DFT results

AlFe2 in #164 was studied in DFT (PBEsol), where its average volume per atom equals 11.8 A^3/atom.
LiSe2Zr in #164 (+0.75% uniaxial strain along [0001]) was studied in DFT (r2SCAN), where its min. optical phonon freq. at Γ (imag. as negative) equals 142.6 cm-1.
AuPdZr4 in #97 (on the lattice of Zr4PdCu) was studied in DFT (PBEsol) (remark: without LO-TO splitting), where its highest phonon wavenumber at q = 0 (without LO–TO splitting) equals 279 cm-1.
K2Li4PSb in #25 was studied in DFT (PBEsol) (remark: doubtful), where its total (electronic + ionic) dielectric constant equals 11.8.
GeO2 in #15 was studied in DFT (r2SCAN), where its density equals 4.407 g cm⁻³, its mean nearest-neighbor separation equals 1.732 Å, its lattice parameter a equals 7.392 Å, its unit-cell parameter b equals 13.13 Å, its c-axis length equals 7.360 Å and its lattice parameter β (conventional cell) equals 118.0 deg. In experiments on GeO2 (phase not stated), the density is 4.228 g/cm³ (given as specific gravity).
Cd3Mg2Se4Te2Zn in #8 was studied in DFT (r2SCAN), where its average electron effective mass equals 0.13 m_0.
AgBiF2S in #63 was studied in DFT (PBEsol), where its hole effective mass (harmonic mean over directions) equals 1.458 m_0.
Within DFT (r2SCAN), epsilon-Mn4N (+0.5% uniaxial strain along [001]) is found to have an average volume per atom of 12.7 A^3/atom. Experiment gives unstrained Mn4N (Pm-3m) a volume of 11.57 Å³/atom (diffraction).